- Sc5Te8 [C2/m]: DFT (r2SCAN) density of electronic states g(E) within roughly 0.4 eV on either side of the Fermi level 0.285 states/eV per atom
- InGaO3 II, Gd_In defect, 1 of 6 replaced: DFT (PBEsol) total spin moment per cell 7 Bohr magnetons, largest single-site spin moment (m_max) 6.785 Bohr magnetons
- BaAu2GeSn [P4/nmm], neutral Ba_i defect, periodic cell with 30 atoms: DFT (r2SCAN) density of electronic states g(E) within roughly 0.4 eV on either side of the Fermi level 0.371 states/eV per atom
- IrGa4Al intermetallic [I4/mcm]: r²SCAN+SOC formation enthalpy -0.34 eV per atom
- magnesium zinc sulfide (MgZn3S4) [Cm]: HISS calculated band-gap energy 4.06 eV [experimental value: Zn0.75Mg0.25S (alloy, P63mc): band gap 3.95 eV (film, 300 K, optical transmission)]
- Tl16AlGa intermetallic [C2/m]: DFT (PBEsol) ρ 11.29 g/cc, average nearest-neighbor distance 3.224 Å, a-axis length 11.84 Å, b 11.54 Å, unit-cell parameter c 7.647 Å, cell angle beta (conventional cell) 108.7 degrees
- MgAu5Cu4 intermetallic [P4/mmm], (110)-oriented surface, 9.0 Å thick film: DFT (r2SCAN) work function 4.73 eV
- Cu2CdSiSe3Te (010) [Cm], 8.2 Å thick film: SOGGA electron affinity χ 3.90 eV
- Ca2VIr3 intermetallic [P63/mmc]: DFT (PBEsol) C33 251.9 GPa, C44 39.36 GPa, ν_VRH 0.327, longitudinal wave speed cL in a polycrystal 4.665 km s⁻¹, speed of sound (shear waves, polycrystal) 2.368 km s⁻¹, elastic Debye temperature θD 306.3 K
- Au3Ag5 intermetallic [I-4m2], (100)-oriented surface, 10.2 Å thick film: HISS density of electronic states g(E) within roughly 0.2 eV on either side of the Fermi level 0.217 states/eV per atom
- CsHS (101) [I4/m], 6.0 Å thick film: rMS-RPBEl (remark: doubtful: it includes the strain energy of another functional's geometry) surface formation energy 0.08 J/m²
- silver tin chromium selenide (AgSnCrSe3) [Cmcm], (010)-oriented surface, 14.4 Å thick film: DFT (r2SCAN) surface formation energy 0.22 J/m²